Simulation summary

According to rev-vdW-DF2, cubic WS2 [#205] (under 3 GPa pressure) has a volume per atom of 16.8 Å³/atom. In the lab, WS2 (R3m) at ambient pressure shows a volume of 17.74 Å³/atom (diffraction).
According to LDA, monoclinic Cd6Se5Te [#8] (-1.6% (100) biaxial strain) (remark: doubtful: the gap is so narrow that the bands may be inverted) has a conduction-band effective mass of 0.04 m₀.
At the rev-vdW-DF2 level, tetragonal NbWAl6 [#123] shows a volume per atom of 15.5 Å³/atom.
According to PET-OMat-S (machine-learned potential), Sb2GaP2As [P3m1] has a volume per atom of 30.0 Å³/atom.
At the PBE level, orthorhombic TiPdSi2 [#31] (+3% axial strain in the [100] direction) shows a density of states N(E) averaged over approximately E_F ± 0.2 eV of 0.457 states/eV per atom, an energy difference ΔE with respect to the unstrained lattice of 4.914 meV per atom and a uniaxial stress (tension positive) of 3.547 GPa.
At the r²SCAN+SOC level, tetragonal Th2SbN2 [#139] (-2% (001) biaxial strain) shows a density of states N(E) averaged over approximately E_F ± 0.2 eV of 0.183 states/eV per atom, an energy difference ΔE with respect to the unstrained lattice of 11.43 meV per atom and a mean in-plane stress (negative in compression) of -4.133 GPa.
According to PBEsol, monoclinic In3GaP3Sb [#6] (+0.5% axial strain in the [010] direction) has an a of 7.256 angstrom, a cell length b of 4.199 angstrom, a c lattice constant of 7.294 angstrom, a ρ of 4.978 g/cm³, an average nearest-neighbor distance of 2.502 angstrom and a shortest P–X distance (X in the first shell) of 2.407 angstrom.
At the r2SCAN level, rhombohedral Ag3BO3 [#155] (-1.2% axial strain in the [0001] direction) (remark: doubtful: the average over energy may be far from the value at the Fermi level itself, and can even change the other way) shows a density of states N(E) averaged over approximately E_F ± 0.2 eV of 0.199 states/eV per atom.
At the PET-OMAD-S+D3(BJ) (machine-learned potential) level, trigonal In5Al3N4P4 [#156] shows an elastic stiffness constant C44 of 30.53 GPa, a Poisson's ratio ν_H in the Hill approximation of 0.345, an empirically estimated Vickers hardness of 5.268 GPa, a v_L (polycrystal) of 5.507 km/s, a polycrystalline shear wave velocity of 2.678 km/s and a Debye temperature from elastic constants of 343.0 K.
At the PBE level, monoclinic ordered Mg0.125Zn0.875O [#6] (-1.6% axial strain in the [010] direction) shows an a of 5.717 angstrom, a cell length b of 3.233 angstrom, a c lattice constant of 10.60 angstrom, a ρ of 5.170 g/cm³, an average nearest-neighbor distance of 1.992 angstrom and a shortest Mg–X distance (X in the first shell) of 1.975 angstrom.
According to LAK, orthorhombic ordered Ta0.5Nb0.5N [#51] (-0.5% axial strain in the [010] direction) has a density of states N(E) averaged over approximately E_F ± 0.2 eV of 0.144 states/eV per atom.
At the r2SCAN level, hexagonal ordered V5Sn1.5Si1.5 [#189] (ε_biax = -3.6% in the (10-10) plane, all other strains zero) (remark: doubtful) shows an energy difference ΔE with respect to the unstrained lattice of 49.69 meV per atom.
According to PBEsol, Pd4Se [P-421c] (-0.5% biaxial strain in the (001) plane) has a density of states N(E) averaged over approximately E_F ± 0.2 eV of 0.455 states/eV per atom, an energy difference ΔE with respect to the unstrained lattice of 0.395 meV per atom and a mean in-plane stress (negative in compression) of -0.724 GPa.
According to r2SCAN, tetragonal Sr3HfTi2O9 [#123] (-0.5% (100) biaxial strain) (remark: doubtful) has a directionally averaged hole effective mass (harmonic mean) of 1.256 m₀.
At the RPBE level, cubic Y2CdSe4 [#227] shows a directionally averaged hole effective mass (harmonic mean) of 0.361 m₀.
At the MACE-MPA-0 (machine-learned potential) level, hexagonal TmSc [#187] shows a Voigt–Reuss–Hill shear modulus of 27.88 GPa, a polycrystalline Young's modulus (Hill) of 69.05 GPa, an elastic stiffness constant C11 of 80.29 GPa, an elastic stiffness constant C12 of 27.55 GPa, an elastic stiffness constant C13 of 25.52 GPa and an elastic stiffness constant C33 of 78.45 GPa.
At the PET-MAD-S 1.6 (machine-learned potential) level, TaHfC2 [P-6m2] shows a minimum optical phonon frequency ω_min at the Γ point (imaginary modes negative) of -178.3 cm-1.
According to HSE06@PBE, orthorhombic Li2GeO3 [#36] has a theoretical lowest direct band-gap energy E_dir of 5.598 eV. Experimentally, it has an optical gap of 6.0 eV.
At the PBE0 level, trigonal ordered MoS0.5Se1.5 [#164] (P-3m1 configuration, 5% heteroatomic pairs) (remark: doubtful: it includes the strain energy of another functional's geometry) shows an energy relative to the P-6m2 ordering of -1.732 meV per atom.
At the SevenNet-0 (machine-learned potential) level, monoclinic Zr2TiN3 [#11] shows a minimum optical phonon frequency ω_min at the Γ point (imaginary modes negative) of 119.5 cm-1.
At the PBEsol level, rhombohedral KLuS2 [#166] (+3% (10-10) biaxial strain) shows a static dielectric constant ε_0 of 13.1.
At the HSE06@PBE level, tetragonal CdO [#136] shows a theoretical electronic band gap of 0.99 eV. Measurements on CdO (rocksalt, Fm-3m) find a band gap of 0.84 eV (300 K, indirect).
According to optB88-vdW, tetragonal Pt2NCl [#115] (remark: without LO-TO splitting) has a highest Γ-point phonon frequency of 686 cm-1.
At the PBEsol level, monoclinic Co4B3 [#15] (under 2.5 GPa pressure) shows a volume per atom of 8.0 Å³/atom.
According to r2SCAN, W has a density of states N(E) averaged over approximately E_F ± 0.2 eV of 0.396 states/eV per atom, a ⟨v_F⟩ of 8.708 10⁵ m/s, a Voigt–Reuss–Hill shear modulus of 159.6 GPa, a polycrystalline Young's modulus (Hill) of 412.5 GPa, an elastic stiffness constant C11 of 572.3 GPa and an elastic stiffness constant C12 of 210.0 GPa. Experiment gives W (Im-3m) a shear modulus of 153 GPa (bcc), a Young's modulus of 411 GPa (bcc), a C11 of 515 GPa (bcc, 298 K) and a C12 of 203 GPa (cubic, single crystal, 298 K).
At the PBE level, trigonal CoAuCu2Sn4 [#156] (under 3 GPa pressure) shows a volume per atom of 19.0 Å³/atom.
At the PET-OMat-S (machine-learned potential) level, cubic CoPtAgAl [#216] (lattice parameters set to RuPtAgAl values) shows a minimum optical phonon frequency ω_min at the Γ point (imaginary modes negative) of 110.9 cm-1.
According to PBEsol, hexagonal TiMoN2 [#187] (-1% (0001) biaxial strain) has an a of 2.811 angstrom, a c lattice constant of 5.547 angstrom, a ρ of 7.515 g/cm³, an average nearest-neighbor distance of 2.127 angstrom, a shortest Mo–X distance (X in the first shell) of 2.119 angstrom and a maximum distance from Mo to its first-shell neighbors of 2.119 angstrom.
According to r²SCAN+rVV10, trigonal WHfSTe3 [#156] has a density of states N(E) averaged over approximately E_F ± 0.2 eV of 0.258 states/eV per atom.
At the WC level, a two-dimensional crystal of InCl shows a directionally averaged hole effective mass (harmonic mean) of 0.679 m₀.
According to PBE0@PBE, monoclinic Se5Te [#5] (-1.5% (010) biaxial strain) has a theoretical electronic band gap of 1.45 eV.
At the GFN1-xTB (tight binding) level, 15R-SiC (-1% (0001) biaxial strain) shows a directionally averaged hole effective mass (harmonic mean) of 1.019 m₀, an energy difference ΔE with respect to the unstrained lattice of 3.530 meV per atom and a mean in-plane stress (negative in compression) of -5.090 GPa. In the lab, unstrained SiC (4H, P63mc) shows a hole mass of 1 m_e (300 K).